Computed values

ordered Ba0.5Sr0.5RuO3 (Imm2), +2% biaxial strain in (001), no Poisson relaxation by LDA (remark: doubtful) -> total magnetic moment per atom 0.29 μ_B/atom
manganous oxide (MnO) (R-3m) by LDA -> total magnetic moment per atom 0.00 μ_B/atom
Mn3SnSeO8 (Fdd2) by PBE+U -> total magnetic moment per atom 0.00 μ_B/atom
Bi2FeAlO6 (R3), +1.12% shear, axes [0001] and [11-20] by GGA-PBEsol -> total magnetic moment per atom 0.50 μ_B/atom
Fe6TeSe5 (R3), under an applied pressure of 2 GPa by r²SCAN -> total magnetic moment per atom 0.00 μ_B/atom
In2Os2O7 (Fd-3m), lattice parameters set to Bi2Os2O7 values by GGA-PBEsol -> total magnetic moment per atom 0.14 μ_B/atom
MnCo (P4/mmm) by LAK -> total magnetic moment per atom 0.89 μ_B/atom
Mn3RuSn4 (R3), under an applied pressure of 4 GPa by optB86b-vdW -> total magnetic moment per atom 0.93 μ_B/atom
Ti3C2Cr (P63/mmc) by WC -> total magnetic moment per atom 0.35 μ_B/atom
Sr2TiMnO6 (P4/mmm), under an applied pressure of 4 GPa by GGA-PBEsol (remark: not the ground state) -> total magnetic moment per atom 0.30 μ_B/atom
ordered Ta0.5Nb0.5Ni3 (P4/mmm) by GGA-PBE -> total magnetic moment per atom 0.16 μ_B/atom
L10 PtFe, under an applied pressure of 6 GPa by GGA-PBE -> total magnetic moment per atom 0.00 μ_B/atom [experiment: PtFe (P4/mmm) at ambient pressure: net moment = 1.7 μB/atom]
cobalt(II) aluminate spinel by WC (remark: not the ground state) -> total magnetic moment per atom 0.43 μ_B/atom
L10 PtCo by optB86b-vdW (remark: not the ground state) -> total magnetic moment per atom 0.00 μ_B/atom [experiment: net moment = 1.2 μB/atom]
L12 Fe3Ni, -0.5% [001] uniaxial strain by GGA-PBE -> total magnetic moment per atom 1.72 μ_B/atom
HfCrCN (R3m) by rev-vdW-DF2 -> total magnetic moment per atom 0.60 μ_B/atom
La2CrNiO6 (R-3) by r²SCAN -> total magnetic moment per atom 0.00 μ_B/atom
vanadium oxymonochloride (VOCl) (Pmmn), -1.6% isotropic strain within the (001) plane by LAK -> total magnetic moment per atom 0.67 μ_B/atom
copper iron diselenide (CuFeSe2) (P3m1), -1.5% isotropic strain within the (0001) plane by GGA-PBEsol -> total magnetic moment per atom 0.89 μ_B/atom
murdochite-type Mg6MnO8 by GGA-PBE (remark: doubtful) -> total magnetic moment per atom 0.20 μ_B/atom
Fe3CoB4 (Pm) by PW91 -> total magnetic moment per atom 0.43 μ_B/atom
cubic perovskite SrCoO3 (Pm-3m), -3% biaxial strain in the (001) plane by LDA+U -> total magnetic moment per atom 0.52 μ_B/atom [experiment: unstrained SrCoO3 (cubic perovskite, Pm-3m): saturation moment per atom = 0.5 μB]
Ta3VSe8, sheet by LDA (remark: doubtful) -> total magnetic moment per atom 0.03 μ_B/atom
NiPd (R-3m), on the lattice of NiFe by r²SCAN -> total magnetic moment per atom 0.52 μ_B/atom